Simulation summary

* Gd3Ga5O12 in Ia-3d: BEEF-vdW volume 12 Å³ per atom [experiment: volume = 11.87 Å³/atom (diffraction)]
* NbReSi in Pnma, no spin: r²SCAN volume 15 Å³ per atom
* triclinic Ba8BiRh7F40 in #2: r²SCAN volume 16 Å³ per atom
* Sr2Cd3Ga in Cm: r²SCAN volume 28 Å³ per atom